Compound & Symmetry & Case & Method & Remark & Result & measured \\
\hline
Bi$_3$SbSe$_6$ & - & free-standing 2D crystal & LDA & - & conduction band minimum below the vacuum level 5.13 eV & - \\
magnesium monosulfide (MgS) & P6$_3$mc, #186 & Cu-on-Mg substitution (CuMg) (site 1 of 2), 1 out of 16 & r2SCAN+rVV10 & - & net magnetic moment of the simulation cell (spin only) 1 Bohr magnetons; maximum local spin moment 0.456 Bohr magnetons & - \\
wurtzite gallium(III) antimonide(10$\bar{1}$0) surface & - & thickness t = 3.7 Å & LDA & - & theoretical VBM–CBM gap 1.18 eV & GaSb (P63mc): band gap 0.84 eV (nanostructure, monochromated valence EELS onset) \\
AuBe & P213 & (001) surface, 11.6 Å film & PBEsol & - & work function φ 4.83 eV & - \\
BAlNP & R3m & - & PBEsol & - & volume per atom 11.4 A^3/atom & - \\
MgGdGa(10$\bar{1}$0) surface & P$\bar{6}$2m, #189 & thickness t = 6.3 Å & r2SCAN & - & total magnetic moment per atom 2.65 Bohr magnetons per atom & - \\
YSc$_2$AlN$_4$ & Cm, #8 & O-on-N substitution (ON) (next to 1 Al, 4 Sc and 1 Y), 1 out of 16 & LDA & doubtful: it includes the strain energy of another functional's geometry & energy of substitution -3.09 eV & - \\
Ga4AlPAs4 & I-4m2 & - & PBEsol & - & lowest optical-branch frequency at the BZ center (negative for an imaginary mode) 60.73 cm⁻¹ & - \\